First-principles data

RhAl2 (Fm-3m) was studied in DFT (PBEsol), where its DOS within ~0.4 eV of E_F equals 0.419 states/eV per atom. Within DFT (PBE), P replacing Se (next to 2 Mo and 1 W) in a sheet of WMoSe4 (1/24 substitution) (remark: doubtful: it includes the strain energy of another functional's geometry) is found to have a substitution energy E_sub of 1.37 eV. Measurements on bulk BeSe (zincblende, F-43m) find a smallest direct gap of 5.5 eV (direct gap at zone centre). Within DFT-LDA, a wurtzite BeSe(11-20) slab (3.7 Å thick) is found to have a calculated minimum direct energy gap of 3.706 eV. A neutral As-on-Sb antisite defect in Al3As2Sb (I-4m2) (30-atom supercell, elemental reference states) was studied in r²SCAN+D4 (remark: doubtful: it includes the strain energy of another functional's geometry), where its defect formation energy equals -0.82 eV. Within DFT (PBEsol), a neutral Al-on-As antisite defect in Al2PAs (R3m) (+1.2% equibiaxial strain in (0001) ∥ cubic {111}, supercell size: 28 atoms) is found to have a net spin magnetization integrated over the cell of 1.999 μ_B and a maximum spin magnetic moment on a single atom of 0.181 μ_B. The (11-20) surface of HgZnSSe (R3m) (8.1 Å film) was studied in DFT (PBEsol), where its E_surf equals 0.30 J/m². a Li3Mo2AlO6(100) slab (C2/m) (4.5 Å thick) was studied in PET-OMat-S (machine-learned potential), where its E_surf equals 1.50 J/m². When CrB (Cmcm) is measured, the volume is 8.55 Å³/atom (diffraction). Within DFT (PBEsol), orthorhombic CrB is found to have a cell volume per atom of 8.1 Å³ per atom. Within DFT (PBEsol), a MnBi(10-10) slab (P63/mmc) (11.2 Å thick) is found to have a DOS within ~0.2 eV of E_F of 0.518 states/eV per atom, a spin polarization near the Fermi level of -4.91 % and a maximum spin magnetic moment on a single atom of 3.585 μ_B. Within PET-OMat-S (machine-learned potential), the (100) surface of rutile VO2 (P42/mnm) (11.3 Å film) is found to have an E_surf of 1.03 J/m². Within DFT (PBEsol), P replacing Sn in Ge7Sn (P3m1) (1/4 substitution) is found to have an a of 4.078 Å, a unit cell dimension c of 13.27 Å, a mean distance between the dopant and its 4 nearest neighbours of 2.426 Å and a change in average atomic volume of -1.650 %. Within DFT (PBEsol), a HgZn5Te6(010) slab (Cm) (6.5 Å thick) is found to have an E_surf of 0.35 J/m². Within DFT (r2SCAN), a neutral Zr-on-Hf antisite in Hf2ZrCN2 (P-3m1) (24-atom cell) is found to have an average outward displacement of the defect's nearest neighbors of 0.025 Å and a maximum change in position of a host atom of 0.034 Å. I replacing Te in ZrTe2 (P-3m1) (doped at 1 in 18, biaxially strained by -0.75% in the (0001) plane) was studied in PBE+D3(BJ), where its DOS within ~0.4 eV of E_F equals 0.375 states/eV per atom. Within PET-OMAD-S (machine-learned potential), In5As3Sb2 (I-4m2) is found to have a c44 of 29.64 GPa, a Poisson's ratio (Hill) of 0.303, a hardness (Vickers, empirical estimate) of 3.234 GPa, a longitudinal sound velocity v_l (polycrystalline) of 3.664 km/s, a transverse wave speed c_T in a polycrystalline solid of 1.949 km/s and a θ_D^el of 207.1 K. In the lab, InGaP2 (R3m) shows a band gap of 1.8 eV (CuPt-ordered, 298 K, approximate, spontaneously ordered sample). CuPt-ordered InGaP2 was studied in HSE06@PBE, where its calculated E_gap equals 1.40 eV.